First-principles data

Sr3GeO (space group Pnma)
functional: r²SCAN
average volume per atom: 25.9 Å³ per atom
measured: volume 25.73 Å³/atom (diffraction)

KTaN2 (space group Fd-3m)
functional: r2SCAN0
theoretical smallest direct gap: 3.306 eV
median energy of optical transitions: 6.997 eV
measured: KTaN2 (Pbca): band gap 2.5 eV (powder, diffuse reflectance)

HgZn4S2Te3 (space group R3m)
functional: r²SCAN
enthalpy of formation: -0.54 eV/atom

Mg2Ni10As3P (space group C2)
functional: GGA-PBEsol
average volume per atom: 12.8 Å³ per atom